First-principles data

We ran PBE+D3(BJ) on WSSe [R3m, #160] and found that its elastic constant C33 is 62.59 GPa, its elastic constant C44 is 23.98 GPa and its Poisson's ratio (Hill average) is 0.198.
In the lab, unstrained HfB2 (P6/mmm) shows a Poisson's ratio of 0.12 (polycrystal) and a Debye temperature of 550 K. We ran PBE on HfB<sub>2</sub> [P6/mmm, #191] (on the lattice of TiB2) and found that its elastic constant C33 is 744.1 GPa, its elastic constant C44 is 418.2 GPa, its Poisson's ratio (Hill average) is 0.184, its longitudinal speed of sound in a polycrystal is 8.378 km/s, its transverse speed of sound in a polycrystal is 5.213 km/s and its elastic Debye temperature is 836.1 K.
When ScInO<sub>3</sub> [R-3, #148] is calculated with LDA, the elastic constant C33 is 246.6 GPa, the elastic constant C44 is 77.05 GPa, the Poisson's ratio (Hill average) is 0.324, the longitudinal speed of sound in a polycrystal is 7.063 km/s, the transverse speed of sound in a polycrystal is 3.602 km/s and the elastic Debye temperature is 528.2 K.
We ran LDA on B<sub>6</sub>PSb<sub>5</sub> [P3m1, #156] and found that its elastic constant C33 is 276.6 GPa, its elastic constant C44 is 84.57 GPa, its Poisson's ratio (Hill average) is 0.185, its Vickers hardness (empirical estimate) is 14.08 GPa, its longitudinal speed of sound in a polycrystal is 6.409 km/s and its transverse speed of sound in a polycrystal is 3.982 km/s.
We ran PBEsol on Sc<sub>2</sub>AlN<sub>3</sub> [P-3m1, #164] and found that its elastic constant C33 is 484.0 GPa and its elastic constant C44 is 147.0 GPa.
When ZrCuPb2 [P4/nmm] is calculated with PBEsol, the elastic constant C33 is 133.2 GPa, the elastic constant C44 is 21.66 GPa, the Poisson's ratio (Hill average) is 0.343, the longitudinal speed of sound in a polycrystal is 3.432 km/s, the transverse speed of sound in a polycrystal is 1.677 km/s and the elastic Debye temperature is 202.8 K.
We ran r2SCAN on NaBeAs [P6<sub>3</sub>/mmc, #194] and found that its elastic constant C33 is 57.93 GPa, its elastic constant C44 is 20.23 GPa, its Poisson's ratio (Hill average) is 0.192, its longitudinal speed of sound in a polycrystal is 5.580 km/s, its transverse speed of sound in a polycrystal is 3.445 km/s and its elastic Debye temperature is 425.7 K.
We ran r2SCAN on ordered Sc<sub>0.5</sub>Al<sub>0.5</sub>N [P4/mmm, #123] and found that its elastic constant C33 is 409.2 GPa and its elastic constant C44 is 218.4 GPa.
When TiMo<sub>3</sub>N<sub>4</sub> [P-6m2, #187] is calculated with PBEsol, the elastic constant C33 is 752.1 GPa and the elastic constant C44 is 243.6 GPa.
When LiAlS<sub>2</sub> [P3m1, #156] is calculated with PBEsol, the elastic constant C33 is 57.96 GPa, the elastic constant C44 is 11.89 GPa, the Poisson's ratio (Hill average) is 0.319, the longitudinal speed of sound in a polycrystal is 5.665 km/s, the transverse speed of sound in a polycrystal is 2.919 km/s and the elastic Debye temperature is 361.6 K.
When ordered Cd<sub>0.5</sub>Zn<sub>0.5</sub>Te [I-42d, #122] is calculated with LDA, the elastic constant C33 is 62.53 GPa, the elastic constant C44 is 24.49 GPa, the Poisson's ratio (Hill average) is 0.335, the longitudinal speed of sound in a polycrystal is 3.501 km/s, the transverse speed of sound in a polycrystal is 1.743 km/s and the elastic Debye temperature is 186.2 K.
When Al2S3 [P-3m1] is calculated with PBE+D3(BJ), the elastic constant C33 is 47.08 GPa, the elastic constant C44 is 9.14 GPa and the Poisson's ratio (Hill average) is 0.264.